Simulation summary

* Sr3RuCrO7 (space group Amm2): DFT-r2SCAN maximum site-projected spin moment 2.630 Bohr magnetons
* ordered Hf₀.₂₅Zr₀.₇₅S₂ (space group Pmm2, No. 25): revPBE conduction-band effective mass 0.21 m0
* Ge₂Bi₄Se₃Te₅ (space group R3m, No. 160): rev-vdW-DF2 electronic DOS in a window of about ±0.4 eV centered on the Fermi energy 0.384 states/eV per atom
* SnPbSe2 (space group R-3m), -2.4% biaxial strain in the (10-10) plane: DFT-PBEsol lowest zone-center optical phonon frequency (negative if imaginary) 44.04 cm⁻¹
* MgZnSn₂O₆ (space group R3, No. 146): DFT-HSE06 calculated E_g 3.58 eV
* rock-salt BaO: DFT-r2SCAN G_H 38.95 GPa, E_Hill 99.64 GPa, elastic stiffness constant C11 135.9 GPa, elastic stiffness constant C12 44.80 GPa, elastic stiffness constant C44 35.08 GPa; vs observed: shear modulus = 36.7 GPa (rock salt, 280 K, adiabatic, Hill average of single-crystal constants, ultrasonic pulse), C11 = 125.7 GPa (single crystal, 293 K, ultrasonic), C12 = 50 GPa, C44 = 34 GPa (single crystal, single-crystal ultrasonics)
* Li₃TlTe₃ (space group Pm3̄m, No. 221), -0.5% biaxial strain parallel to (111): DFT-PBE mean atomic volume 31.1 Å^3/atom
* Ti3Sn (space group Pm-3m), -1.5% uniaxial strain along [001]: DFT-PBE electronic DOS in a window of about ±0.2 eV centered on the Fermi energy 1.427 states/eV per atom, Fermi-surface average of v_F 1.816 10⁵ m/s, strain-induced change in total energy 0.462 meV/atom, uniaxial stress σ (positive in tension) -0.399 GPa